{"formula": "cubic TaRu2Ag", "sg": "Fm-3m", "xc": "RPBE", "DOS near E_F (about ±0.2 eV) [states/eV per atom]": 1.381, "mean Fermi velocity ⟨v_F⟩ [10⁵ m/s]": 2.782}
{"formula": "hexagonal Li3P", "case": "(11-20) plane strained biaxially by +1%", "xc": "PBEsol", "frequency of the lowest Γ-point optical mode (negative values denote imaginary frequencies) [cm^-1]": 125.5}
{"formula": "zinc-blende InAs", "case": "(001) plane strained biaxially by -1.6%", "xc": "PET-OMAD-S+D3(BJ) (machine-learned potential)", "remark": "without LO-TO splitting", "maximum zone-center phonon frequency (no LO-TO splitting) [cm^-1]": 225, "experiment": "unstrained InAs (F-43m): highest zone-centre phonon 221.8 cm⁻¹ (polycrystal, 295 K, micro-Raman)"}
{"formula": "monoclinic ordered Hf0.5Ti0.5I4", "sg": "P2", "xc": "PET-MAD-S 1.6+D3(BJ) (machine-learned potential)", "frequency of the lowest Γ-point optical mode (negative values denote imaginary frequencies) [cm^-1]": 28.51}
{"formula": "rutile SnO2", "sg": "P42/mnm", "case": "-0.8% biaxial strain in the (001) plane", "xc": "revTPSS", "theoretical direct band gap [eV]": 1.073, "experiment": "unstrained SnO2 (P42/mnm): band gap 3.6 eV (300 K, optical)"}
{"formula": "spinel MnO2", "xc": "CHGNet 0.3.0 (machine-learned potential)", "remark": "not the ground state", "bulk modulus K [GPa]": 66, "experiment": "MnO2 (pyrolusite, P42/mnm): bulk modulus 260 GPa (isothermal)"}
{"formula": "hexagonal CdTe", "sg": "P6_3mc", "xc": "PBEsol+D3(BJ)", "elastic constant C33 [GPa]": 72.58, "elastic constant C44 [GPa]": 10.04, "Hill-averaged Poisson ratio": 0.383, "aggregate compressional wave velocity V_P [km/s]": 3.206, "polycrystalline transverse sound velocity [km/s]": 1.394, "Debye temperature from elastic wave velocities [K]": 145.8, "experiment": "CdTe (zincblende, F-43m): Poisson's ratio 0.41, longitudinal speed of sound 3.4 km/s (300 K), transverse speed of sound 1.7 km/s (300 K), Debye temperature 160 K (calorimetric, low-temperature limit)"}
{"formula": "fluorite CeO2", "case": "(111) plane strained biaxially by +2%", "xc": "MS2", "remark": "doubtful", "electron effective mass m* [m_0]": 3.50}
{"formula": "VTaNb2N4", "sg": "P3m1", "case": "P3m1 order with 14% unlike pairs", "xc": "PBEsol", "DOS near E_F (about ±0.4 eV) [states/eV per atom]": 0.179, "relative energy vs. the P3m1 ordering with 9% heteroatomic pairs [meV per atom]": 0.389}
{"formula": "orthorhombic MnCoPd3Fe3", "sg": "Pmm2", "xc": "PW91", "total magnetic moment per atom [μ_B/atom]": 1.88}
{"formula": "monoclinic ordered In0.25Ga0.75P", "sg": "Cm", "case": "+3.6% equibiaxial strain in (100), other strain components zero", "xc": "HSE06@PBE", "theoretical direct band gap [eV]": 1.386}
{"formula": "Ba2LaSbO6", "sg": "R-3", "case": "+2% biaxial strain in the (0001) plane, other dimensions held", "xc": "PET-OMat-S (machine-learned potential)", "remark": "without LO-TO splitting", "maximum zone-center phonon frequency (no LO-TO splitting) [cm^-1]": 637}
{"formula": "monoclinic CoPd3Ni2", "sg": "C2/m", "xc": "LDA", "total magnetic moment per atom [μ_B/atom]": 0.70}
{"formula": "monoclinic Te", "sg": "C2/m", "case": "at a pressure of 1 GPa", "xc": "PBEsol", "remark": "doubtful: the k-mesh, or the interpolation on it, may be too coarse", "DOS near E_F (about ±0.4 eV) [states/eV per atom]": 0.448}
{"formula": "tetragonal PbHfN2", "sg": "P4/nmm", "xc": "HSE06", "theoretical bandgap energy [eV]": 1.31}
{"formula": "monoclinic Fe4Co2PtNi", "sg": "C2/m", "xc": "LAK", "total magnetic moment per atom [μ_B/atom]": 2.03}
{"formula": "cubic CdSn3Te4", "sg": "P-43m", "xc": "LDA", "remark": "doubtful: the cell is unstable against strain in DFT", "elastic constant C11 [GPa]": 33.15, "elastic constant C12 [GPa]": 35.95, "elastic constant C44 [GPa]": -33.63}
{"formula": "trigonal GaAlAsSb", "sg": "P3m1", "xc": "PBE", "remark": "without LO-TO splitting", "maximum zone-center phonon frequency (no LO-TO splitting) [cm^-1]": 311}
{"formula": "cubic Y3Au3Sb4", "sg": "I-43d", "case": "+2.4% equibiaxial strain in (001), other strain components zero", "xc": "PBEsol", "hole eff. mass (directional harmonic avg.) [m_0]": 0.835, "E(ε) − E(0) [meV per atom]": 16.29, "half-trace of the in-plane stress tensor (compression negative) [GPa]": 4.391}
{"formula": "tetragonal Ba2SnTiO6", "sg": "P4/mmm", "case": "+3% equibiaxial strain in (110), other strain components zero", "xc": "PBEsol", "theoretical bandgap energy [eV]": 1.84}
{"formula": "rhombohedral GaBSb2", "sg": "R3m", "xc": "LDA (VWN)", "DOS near E_F (about ±0.2 eV) [states/eV per atom]": 0.064}
{"formula": "MnFe7", "sg": "Cmmm", "case": "+1% biaxial strain in the (010) plane", "xc": "PBEsol", "longest Mn bond length in the first coordination shell [angstrom]": 2.428, "ε_zz (z normal to the (010) plane) [%]": -0.820}
{"formula": "tetragonal WTiO4", "sg": "P-42_1m", "case": "(001) plane strained biaxially by +1.5%", "xc": "PBEsol", "E(ε) − E(0) [meV per atom]": 5.616, "half-trace of the in-plane stress tensor (compression negative) [GPa]": 5.721}
{"formula": "Ga2AlAs3", "sg": "P3m1", "xc": "PET-MAD-S 1.6 (machine-learned potential)", "atomic volume [Å^3/atom]": 22.9}
{"formula": "orthorhombic SnSrHf2O6", "sg": "Amm2", "xc": "r2SCAN", "heat of formation [eV/atom]": -3.13}
{"formula": "Na2CO3", "sg": "C2/m", "case": "+2.4% biaxial strain in the (001) plane", "xc": "LDA", "E(ε) − E(0) [meV per atom]": 5.090, "half-trace of the in-plane stress tensor (compression negative) [GPa]": 3.117}
{"formula": "tetragonal BaPbSn2O6", "sg": "I-42m", "case": "+3% equibiaxial strain in (001), other strain components zero", "xc": "PBE", "E(ε) − E(0) [meV per atom]": 21.71, "half-trace of the in-plane stress tensor (compression negative) [GPa]": 7.786}
{"formula": "cubic Ba2MgIrO6", "sg": "Fm-3m", "xc": "PBE", "max. atomic spin moment m_s [μ_B]": 1.072}
{"formula": "trigonal Hf5NbC3N3", "sg": "P3m1", "case": "(0001) plane strained biaxially by -0.5%", "xc": "PBE", "DOS near E_F (about ±0.4 eV) [states/eV per atom]": 0.255, "E(ε) − E(0) [meV per atom]": 1.040, "half-trace of the in-plane stress tensor (compression negative) [GPa]": -2.659}
{"formula": "tetragonal MnTaF6", "sg": "P4_2/mcm", "xc": "r2SCAN", "max. atomic spin moment m_s [μ_B]": 4.620}
{"formula": "zinc-blende NbN", "sg": "F-43m", "xc": "PBE", "atomic volume [Å^3/atom]": 13.6, "experiment": "NbN (Fm-3m): volume 10.52 Å³/atom (diffraction)"}
{"formula": "trigonal ordered ZnS0.5Se0.5", "sg": "P3m1", "case": "(0001) plane strained biaxially by +0.75%", "xc": "PBEsol", "electron effective mass m* [m_0]": 0.14}